| compound | space group | system | experiment | functional | remark | V/N [Å^3/atom] |
|---|---|---|---|---|---|---|
| ordered Si0.5Ge0.5O2 | Cm | - | - | rigid-ion Morse (force field) | doubtful | 20 |
| Rb3WO3F3 | R3 | - | - | DFT (r2SCAN) | - | 19 |
| MgVSi | P4/nmm | 4 GPa | - | DFT (LDA) | - | 15 |
| MgPb2SSe2 | P-3m1 | - | - | MACE-MPA-0 (machine-learned potential) | - | 26 |
| Al2TeSSe | Cc | - | - | PBEsol+D3(BJ) | - | 26 |
| D03 Fe3Ga | Fm-3m | - | Fe3Ga (Pm-3m): volume = 12.45 Å³/atom (diffraction) | DFT-PBEsol | doubtful | 11 |
| WSiC2 | Pmc2_1 | - | - | DFT-PBEsol | - | 11 |
| BaGeAs | P-6m2 | - | - | PET-MAD-S 1.6 (machine-learned potential) | - | 29 |
| CrB-type nickel monoboride | - | - | volume = 8.02 Å³/atom (diffraction) | TM | - | 8 |
| CoCu8 | I4/mmm | - | - | DFT-PBEsol | - | 11 |
| Sr2AlO3H | I4mm | 12 GPa | - | r²SCAN+rVV10 | - | 12 |
| γ-titanium aluminide | - | - | - | DFT-PBEsol | - | 16 |
| RbCdYF6 | P312 | - | - | DFT-PBEsol | - | 20 |
| Ca2CuBi | Immm | - | - | vdW-DF3-opt2 | - | 26 |
| CsAuF5 | C2/m | - | - | DFT-PBEsol | - | 19 |
| ordered In0.25Al0.75As | Pmm2 | - | - | PET-OMAD-S+D3(BJ) (machine-learned potential) | - | 23 |